Within PBE, In4GaAl3N8 in Cm (+0.5% biaxial strain in the (001) plane) is found to have a mean atomic volume of 13.4 A^3/atom.
Within PBE, NaCo5O3F5 in Cm (remark: not the ground state) is found to have a mean atomic volume of 11.8 A^3/atom.
Within GFN1-xTB (tight binding), WMoS3Se in P3m1 is found to have a mean atomic volume of 17.7 A^3/atom.
Within PET-OMAD-S+D3(BJ) (machine-learned potential), TiSi2O6 in C222 is found to have a mean atomic volume of 15.5 A^3/atom.
Within GFN1-xTB (tight binding), SiGe in P3m1 is found to have a mean atomic volume of 23.1 A^3/atom.
Mo2GaC MAX phase in P63/mmc (-1.2% biaxial strain in the (11-20) plane) was studied in PBEsol, where its mean atomic volume equals 12.9 A^3/atom.
Within PBEsol, Sn7C in P-43m is found to have a mean atomic volume of 29.4 A^3/atom.
Within revPBE+D3(BJ), Pb4C3Ge in P-4m2 (ε_biax = -3% in the (001) plane) is found to have a mean atomic volume of 21.4 A^3/atom.
Within r2SCAN, rock salt BaO in Fm-3m (pressurized to 2 GPa) is found to have a mean atomic volume of 21.2 A^3/atom.
MnPtTe2 in P-3m1 (+1.5% axial strain in the [11-20] direction) was studied in MACE-MPA-0 (machine-learned potential), where its mean atomic volume equals 22.9 A^3/atom.
Within PET-OMAD-S (machine-learned potential), Mg2GeSiN4 in Pc (+1% axial strain in the [100] direction) is found to have a mean atomic volume of 11.3 A^3/atom.
Within PBE, In2AlP2Sb in I-4m2 (ε_biax = +1.5% in the (001) plane) is found to have a mean atomic volume of 27.6 A^3/atom.
Within PBEsol, AlW in P3m1 is found to have a mean atomic volume of 15.6 A^3/atom.
Mn3Fe3GaBi in P-6m2 (-3% axial strain in the [0001] direction) was studied in PBE, where its mean atomic volume equals 13.4 A^3/atom.
CdSnMgO3 in P4mm was studied in CHGNet 0.3.0+D3(BJ) (machine-learned potential), where its mean atomic volume equals 13.8 A^3/atom.
In8GeSiO16 in P-1 (pressurized to 6 GPa) was studied in CHGNet 0.3.0+D3(BJ) (machine-learned potential), where its mean atomic volume equals 12.5 A^3/atom.
Within PBE+U, Rb2AgNiF6 in Fm-3m is found to have a mean atomic volume of 15.7 A^3/atom.
Cd2NF in R-3m (+0.5% axial strain in the [0001] direction) was studied in PBEsol, where its mean atomic volume equals 14.1 A^3/atom.
CdHgTe2 in P3m1 (ε_biax = +0.5% in the (0001) plane) was studied in PET-MAD-S 1.6+D3(BJ) (machine-learned potential), where its mean atomic volume equals 35.0 A^3/atom.
Within PBE, Li4CuInSn2 in R-3m is found to have a mean atomic volume of 17.9 A^3/atom.
Ge4STe3 in Pm was studied in rev-vdW-DF2, where its mean atomic volume equals 26.4 A^3/atom.
Within SevenNet-0 (machine-learned potential), TiNiTl in P-62m (remark: doubtful: it relaxed to a cell whose proportions differ from the given one's by over 8%) is found to have a mean atomic volume of 16.7 A^3/atom.
Within LDA, Ba2BiTaO6 in I4/m is found to have a mean atomic volume of 15.3 A^3/atom.
Within PBE+U, Na3Li3MnO4 in P63mc is found to have a mean atomic volume of 11.7 A^3/atom.
Within PET-MAD-S 1.6 (machine-learned potential), ZrNi in P4/mmm (pressurized to 7.5 GPa) is found to have a mean atomic volume of 15.4 A^3/atom. When ZrNi (Cmcm) at ambient pressure is measured, the volume is 16.65 Å³/atom (diffraction).
Within PBE, Zr5Te2Se2 in C2/m (ε_biax = -1% in the (100) plane) is found to have a mean atomic volume of 23.5 A^3/atom.
Within PBEsol, Al3GaP4 in Cm (+3.6% axial strain in the [010] direction) is found to have a mean atomic volume of 20.7 A^3/atom.
PdAuSn8 in C222 (-1% biaxial strain in the (001) plane) was studied in PBE, where its mean atomic volume equals 25.1 A^3/atom.
Within PBE, NiPt in P3m1 is found to have a mean atomic volume of 13.6 A^3/atom.
Within PET-OMAD-S (machine-learned potential), LaYSc2O6 in Cm (+0.75% uniaxial strain along [100]) is found to have a mean atomic volume of 13.1 A^3/atom.
FeCoB2 in Amm2 was studied in PET-OMat-S (machine-learned potential), where its mean atomic volume equals 7.9 A^3/atom.
Ge2N2O in Cmc21 was studied in PET-MAD-S 1.6 (machine-learned potential), where its mean atomic volume equals 13.8 A^3/atom. In experiments on it, the volume is 13.68 Å³/atom (diffraction).